* B2 PdMn [Pm-3m, no. 221], +1.5% (110) biaxial strain: DFT-LDA density of states within about 0.4 eV of the Fermi energy 0.621 states/eV per atom, largest single-site spin moment (m_max) 3.788 Bohr magnetons, strain-induced change in total energy 4.084 meV/atom, average in-plane stress (tensile positive) 3.322 GPa; vs lab value: unstrained PdMn (P4/mmm): ordered moment 4.4 μB (for Mn, neutron diffraction)
* CaIn2SbP [P63mc]: SevenNet-0 (machine-learned potential) (remark: without LO-TO splitting) maximum zone-center phonon frequency (no LO-TO splitting) 204 cm⁻¹
* Ti4SSe7 [P3m1]: DFT-LDA (remark: doubtful: it includes the strain energy of another functional's geometry) ΔHf -1.04 eV per atom
* ordered GeS0.5Te0.5 [Cm, no. 8], uniaxial strain ε = -1.2% along [100]: GGA-PBE (remark: doubtful: the result may have an error that comes from the set-up or the analysis) first-shell Ge bond distance (max.) 3.188 Å
* LaLuO3 [P3m1, no. 156], -2% (0001) biaxial strain: GGA-PBEsol lowest optical phonon frequency at Γ (imaginary shown as negative) 98.59 cm⁻¹, mean clamped-ion dielectric constant 4.777, zero-frequency electronic refractive index (directional average) 2.186, birefringence (ne − no) -0.047
* GeSiC2 [P-4m2]: PBE+D3 mean atomic volume 11.2 Å³/atom
* alpha-quartz SiO2, -0.8% (0001) biaxial strain: GGA-PBE mean atomic volume 13.2 Å³/atom; vs lab value: unstrained SiO2 (P3221): volume 12.57 Å³/atom (diffraction)
* LiAlW2O8 [P2, no. 3], -2.25% (100) biaxial strain: GGA-PBE cell length a 4.665 Å, b-axis lattice constant 5.527 Å, c 4.788 Å, D_calc 7.123 g/cm3, average distance from each atom to its closest neighbor 1.865 Å, shortest O–neighbor distance in the first coordination shell 1.811 Å
* InScO3 [R3c], on the lattice of InAlO3: GGA-PBE average distance from each atom to its closest neighbor 1.975 Å, ⟨d⟩ from the Sc site to its 6 NNs 2.024 Å
* Sr2HfSnO6 [P4/m, no. 83]: GGA-PBE hole eff. mass (directional harmonic avg.) 1.148 mₑ
* L12 Pt3Ga, cell parameters taken from Pt3Al: GGA-PBE average distance from each atom to its closest neighbor 2.772 Å, ⟨d⟩ from the Ga site to its 12 NNs 2.772 Å
* Pb2BiNbO6 [P4/mmm, no. 123]: LAK density of states within about 0.2 eV of the Fermi energy 0.170 states/eV per atom
* ordered TiS1.5Se0.5, sheet, +1% uniaxial strain along the shortest lattice vector: r²SCAN IP 6.52 eV
* β-LiAl: r²SCAN lowest optical phonon frequency at Γ (imaginary shown as negative) 274.0 cm⁻¹
* Al: SevenNet-l3i5 (machine-learned potential) VRH shear modulus G 17.53 GPa, Hill-averaged Young's modulus 48.82 GPa, second-order elastic constant C11 103.6 GPa, second-order elastic constant C12 62.04 GPa, second-order elastic constant C44 15.64 GPa, Poisson's ratio (Voigt–Reuss–Hill average) 0.393; vs lab value: shear modulus 26.2 GPa (fcc, 99.996 mass% purity), Young's modulus 69 GPa (bulk), C11 106.8 GPa (fcc, 298 K), C12 61 GPa (face-centred cubic, literature experiment), C44 29 GPa (face-centred cubic, literature experiment), Poisson's ratio 0.34 (pure, soft)
* Ga4Al3Sb7 [R3m]: r²SCAN calculated Eg^dir 0.737 eV
* rutile-type MgF2, -1.6% (001) biaxial strain: GW (G0W0@PBE) calculated energy gap 11.27 eV; vs lab value: unstrained MgF2 (P42/mnm): band gap 12.0 eV
* VNbO4 [Cmmm, no. 65], +3% (010) biaxial strain: GGA-PBEsol total magnetic moment per atom 0.32 μB/atom
* NbZr2CN2 [Immm, no. 71]: GGA-PBE mean atomic volume 11.9 Å³/atom
* ordered Ta0.25Nb0.75C [Pmm2, no. 25], cell parameters taken from TaNb3N4: GGA-PBEsol density of states within about 0.4 eV of the Fermi energy 0.265 states/eV per atom
* AgBiO2 [C2/m, no. 12], uniaxial strain ε = -1.2% along [001]: GGA-PBEsol cell length a 12.43 Å, b-axis lattice constant 3.555 Å, c 6.533 Å, D_calc 8.108 g/cm3, average distance from each atom to its closest neighbor 2.067 Å, shortest Ag–neighbor distance in the first coordination shell 2.021 Å
* GeTiCSn [Pmm2]: PET-OMat-S (machine-learned potential) ΔHf 0.33 eV per atom
* perovskite CsCdF3, -1% (001) biaxial strain: GGA-PBEsol electron effective mass 0.39 mₑ
* Ga5Al5C6N2 [P3m1, no. 156], sheared by +5.4% between the [11-20] and [1-100] axes: PET-OMat-S (machine-learned potential) strain-induced change in total energy 10.78 meV/atom, shear stress component 5.271 GPa
* CuFeMo2O8 [C2/c, no. 15]: PBE+U mean atomic volume 11.2 Å³/atom
* Sn2Pb2Se3Te [P4/mmm, no. 123]: SevenNet-0 (machine-learned potential) mean atomic volume 30.5 Å³/atom
* Ti2CTe2 [I4/mmm, no. 139], cell parameters taken from Hf2CTe2: rev-vdW-DF2 density of states within about 0.2 eV of the Fermi energy 0.961 states/eV per atom, spin polarization near EF 23.76 %, largest single-site spin moment (m_max) 0.098 Bohr magnetons
* Ga2InP2As [Imm2, no. 44]: GGA-PBEsol lowest optical phonon frequency at Γ (imaginary shown as negative) 64.60 cm⁻¹
* TaP [P-6m2, no. 187], under biaxial strain of +2.4% in the (0001) plane, other dimensions fixed: r²SCAN density of states within about 0.2 eV of the Fermi energy 0.154 states/eV per atom, mean magnitude of the group velocity on the Fermi surface 4.202 10⁵ m/s, strain-induced change in total energy 23.23 meV/atom, average in-plane stress (tensile positive) 9.420 GPa
* SrPbF4 [R-3m, no. 166], -2% (0001) biaxial strain: MACE-MPA-0 (machine-learned potential) mean atomic volume 17.2 Å³/atom
* PrLuAgZn [P4mm, no. 99]: r²SCAN (remark: doubtful) density of states within about 0.2 eV of the Fermi energy 1.737 states/eV per atom, spin polarization near EF 69.90 %, largest single-site spin moment (m_max) 2.412 Bohr magnetons
* TaNbC2 [P-6]: RPBE mean atomic volume 12.6 Å³/atom